First-principles data

Formula, Symmetry, System, experimental value, Method, Remark, Result
Rb2CdF2Cl2, I4/mmm, at 1.5 GPa, -, vdW-DF3-opt2, without LO-TO splitting, ω_max(Γ) 350 cm⁻¹
Ir2CuZn, "P4mm, #99", -0.75% [100] uniaxial strain, -, optB88-vdW, -, "D(E) averaged from about 0.2 eV below to about 0.2 eV above E_F 0.721 states/eV per atom; average Fermi velocity 3.520 10⁵ m/s; strain energy 0.598 meV per atom; σ (uniaxial, tension positive) -2.088 GPa"
Sc2InAlN4, "Pm, #6", +1% [010] uniaxial strain, -, hybrid DFT (HSE06), -, calculated minimum direct band gap 3.236 eV
W2SnS5Te, "Cm, #8", -, -, r2SCAN+rVV10, -, E_form -0.52 eV per atom
In5PBi2Sb2, R3m, on the lattice of Ga5PBi2Sb2, -, DFT (r2SCAN), without LO-TO splitting, ω_max(Γ) 352 cm⁻¹
Ti2TaMo3, Cmmm, -1% uniaxial strain along [100], -, DFT (r2SCAN), -, frequency of the lowest Γ-point optical mode (negative values denote imaginary frequencies) 118.1 cm⁻¹
CoNiGeSi, "Pmc2_1, #26", lattice fixed to that of PdNiGeSi, -, hybrid DFT (HSE06), -, calculated band-gap energy 0.00 eV
CuAgB2S4, "I-4, #82", "under biaxial strain of +2.4% in the (100) plane, other dimensions fixed", -, hybrid DFT (HSE06), -, frequency of the lowest Γ-point optical mode (negative values denote imaginary frequencies) 64.19 cm⁻¹
CsPbCO3F, P-6m2, -, -, hybrid DFT (HSE06), -, E_form -1.85 eV per atom
BaAg2S2, P-3m1, -, -, DFT (PBEsol), doubtful, ⟨ε_∞⟩ 7.948; static refractive index n(0) averaged over directions 2.819
Au2Pd2In, "C2/m, #12", -, -, DFT (PBEsol), -, electron-phonon resistivity at 300 K 4.7 μΩ-cm
ScGaAlN3, "Imm2, #44", -, -, LAK, -, electron effective mass 0.54 mₑ
Cu2CdGeSeS3, P1, -, -, DFT (PBEsol), doubtful: the gap is so narrow that the bands may be inverted, electron effective mass 0.06 mₑ
FeAu5, "Cmmm, #65", -, -, PET-OMat-S (machine-learned potential), without LO-TO splitting, ω_max(Γ) 150 cm⁻¹
Al2PAs, "R-3m, #166", "(0001) biaxial strain, ε = +1.6%", -, DFT (r2SCAN), -, cell volume per atom 17.4 Å³/atom
CdAlPSe, "R3m, #160", -, -, B1WC, -, calculated minimum direct band gap 2.441 eV
Pd3O8, "R-3, #148", -, -, DFT (PBEsol), -, D(E) averaged from about 0.4 eV below to about 0.4 eV above E_F 0.512 states/eV per atom; elastic constant C11 204.8 GPa; elastic constant C12 140.3 GPa; elastic constant C13 84.44 GPa; elastic constant C33 168.4 GPa; elastic constant C44 3.01 GPa
BeZnSTe, "R3m, #160", +1.6% [0001] uniaxial strain, -, mBEEF, -, "strain energy 2.628 meV per atom; σ (uniaxial, tension positive) 2.275 GPa"
LaNi4Ge, "Cmmm, #65", -, -, r2SCAN-L, -, calculated band-gap energy 0.00 eV
InAl3Sb2P2, P3m1, +1% uniaxial strain along [1-100], -, hybrid DFT (HSE06), -, calculated band-gap energy 0.75 eV
Li3Ru, "P6_3/mmc, #194", lattice fixed to that of Mg3Ru, -, DFT (PBEsol), -, net magnetization 0.29 μ_B/atom
zinc indium selenide (ZnIn2Se4), "R3m, #160", -, ZnIn2Se4 (I-4): volume 26.60 Å³/atom (diffraction), SevenNet-l3i5+D3(BJ) (machine-learned potential), -, cell volume per atom 26.3 Å³/atom
Ag2PtCu2Al3, "Cmm2, #35", lattice fixed to that of Ir2PtCu2Al3, -, DFT (PBEsol), -, mean nearest-neighbor separation 2.559 angstrom; average of the 12 shortest interatomic distances from the Ag site 2.674 angstrom
Ba3Ti2S6, "I4/mmm, #139", "(001) biaxial strain, ε = +1%", -, DFT (PBEsol), -, relative change in the (001) interplanar spacing -0.595 %
Ba2PtI, P21/m, -, -, DFT (PBEsol), -, ρ_calc 7.094 g/cc; mean nearest-neighbor separation 3.239 angstrom; a-axis length 6.431 angstrom; lattice constant b 4.703 angstrom; length of lattice vector c 9.380 angstrom; β angle of the conventional unit cell 100.1 deg
VGaF3, Pm-3m, -, -, PBEsol+DMFT, -, calculated band-gap energy 2.58 eV
MgLa2InN, "P4/mmm, #123", -, -, PET-OMat-S (machine-learned potential), -, frequency of the lowest Γ-point optical mode (negative values denote imaginary frequencies) 60.86 cm⁻¹
anti-ThCr2Si2-type Gd2BiO2, -, +0.5% [001] uniaxial strain, -, MACE-MPA-0 (machine-learned potential), -, "strain energy 0.113 meV per atom; σ (uniaxial, tension positive) 0.339 GPa"
BaMgSi3, I-4m2, -, -, hybrid DFT (HSE06), -, elastic constant C33 59.84 GPa; elastic constant C44 12.86 GPa; Poisson's ratio from the Hill-averaged bulk and shear moduli 0.371; polycrystalline longitudinal sound velocity 4.405 km s⁻¹; v_t (polycrystal) 1.994 km s⁻¹; Debye temperature from elastic constants 237.9 K
NbW3CN3, "P3m1, #156", -, -, PET-OMat-S (machine-learned potential), -, frequency of the lowest Γ-point optical mode (negative values denote imaginary frequencies) 70.48 cm⁻¹
BeZn2Te3, "P3m1, #156", -, -, hybrid DFT (HSE06), -, a-axis length 4.225 angstrom; length of lattice vector c 10.39 angstrom; ρ_calc 5.404 g/cc; mean nearest-neighbor separation 2.547 angstrom; minimum first-shell distance around Te 2.433 angstrom; first-shell Te bond distance (max.) 2.652 angstrom
HfTi2Ag3, "P4/mmm, #123", -, -, DFT (r2SCAN), -, D(E) averaged from about 0.2 eV below to about 0.2 eV above E_F 1.198 states/eV per atom